[GGA-PBE] NdAlO3 (neodymium aluminate) [R-3c, No. 167] (remark: of the electrons alone, at long wavelengths): refractive index = 2.13, birefringence = 0.0317
[r2SCAN meta-GGA] h-yttrium indium oxide, r2SCAN+rVV10 optimized structure (remark: of the electrons alone, at long wavelengths): refractive index = 2.01, birefringence = 0.0277
[PBE0] zabuyelite (lithium carbonate) (remark: of the electrons alone, at long wavelengths): refractive index = 1.51, birefringence = 0.137; vs experimental value: refractive index 1.43 (monoclinic, at 589 nm, lower of two listed values)
[PBEsol+U] CuSr2O2Br2 [I4/mmm, No. 139] (remark: of the electrons alone, at long wavelengths, on the crystal relaxed again in that, with a U of 7 eV on Cu): refractive index = 2.31, birefringence = 0.421
[RPBE] monoclinic zinc tungstate (remark: it relaxed far from the starting structure; of the electrons alone, at long wavelengths): refractive index = 1.93, birefringence = 0.489; vs experimental value: refractive index 2.2
[r²SCAN+rVV10] rock-salt strontium selenide [Fm-3m, No. 225] (remark: of the electrons alone, at long wavelengths): refractive index = 2.17, birefringence = 0.000; vs experimental value: refractive index 2.22 (at 589 nm)
[BLYP] NaCl-type tin telluride (remark: of the electrons alone, at long wavelengths): refractive index = 6.18, birefringence = 0.000; vs experimental value: refractive index 6.5 (at 1000 nm, 298 K)
[r²SCANh] triclinic zinc molybdate (remark: of the electrons alone, at long wavelengths): refractive index = 1.84, birefringence = 0.0561
[GGA-PBEsol] B1 lead sulfide, r2SCAN+rVV10 optimized structure (remark: on the structure from r²SCAN+rVV10, of the electrons alone, at long wavelengths): refractive index = 4.32, birefringence = 0.000; vs experimental value: refractive index 3.88 (at 413.3 nm)
[r²SCAN with independent particles and G0W0's gap, at long wavelengths] cubic barium fluoride [Fm-3m, No. 225], structure relaxed at the r²SCAN level: refractive index = 1.46, birefringence = 0.000; vs experimental value: refractive index 1.48
[PBE0] CdCl2-type cobalt chloride (remark: of the electrons alone, at long wavelengths): refractive index = 1.72, birefringence = 0.270; vs experimental value: refractive index 1.51 (at 630 nm)
[PBE+D3] cubic potassium tantalate (remark: of the electrons alone, at long wavelengths): refractive index = 2.32, birefringence = 0.000; vs experimental value: refractive index 2.152 (single crystal, refractive index at 1539 nm)
[r²SCAN+U with independent particles and HSE06's gap, at long wavelengths] inverse spinel magnesium ferrite [Imma, No. 74], structure optimized with r2SCAN+U: refractive index = 2.11, birefringence = 0.0482; vs experimental value: MgFe2O4 (spinel, Fd-3m): refractive index 2.38 (at 589 nm)
[HSEsol] rock-salt europium sulfide (remark: of the electrons alone, at long wavelengths): refractive index = 2.67, birefringence = 0.000; vs experimental value: refractive index 2.42 (cubic, at 4f-5d absorption edge)
[r²SCAN with independent particles and G0W0's gap, at long wavelengths] rock-salt calcium oxide, structure relaxed at the r²SCAN level: refractive index = 1.76, birefringence = 0.000; vs experimental value: refractive index 1.83 (at 589.3 nm, 293 K)
[revPBE+D3] scheelite strontium tungstate [I41/a, No. 88] (remark: of the electrons alone, at long wavelengths): refractive index = 1.86, birefringence = 0.0112; vs experimental value: refractive index 1.8765 (scheelite, single crystal, at 808 nm, in the basal plane, minimum deviation prism)
[HSE06+D3] cristobalite-like boron phosphate (remark: of the electrons alone, at long wavelengths): refractive index = 1.58, birefringence = 0.00664; vs experimental value: refractive index 1.597 (high-cristobalite type, at 589 nm, mean index), size of the birefringence 0.0052 (at 1014 nm)
[r²SCAN+D3] VMgLiO4 [Cmcm, No. 63] (remark: of the electrons alone, at long wavelengths): refractive index = 1.85, birefringence = 0.0222
[HSE06 hybrid DFT] T′-Nd2CuO4 [I4/mmm], on the r2SCAN+U structure (remark: on the structure from r²SCAN+U, of the electrons alone, at long wavelengths): refractive index = 2.17, birefringence = 0.272
[r²SCAN+D3] MgTa2O6 (magnesium tantalate) [P42/mnm, No. 136] (remark: of the electrons alone, at long wavelengths): refractive index = 2.16, birefringence = 0.0983; vs experimental value: refractive index 2.18 (along c, direct focusing in a polarizing microscope)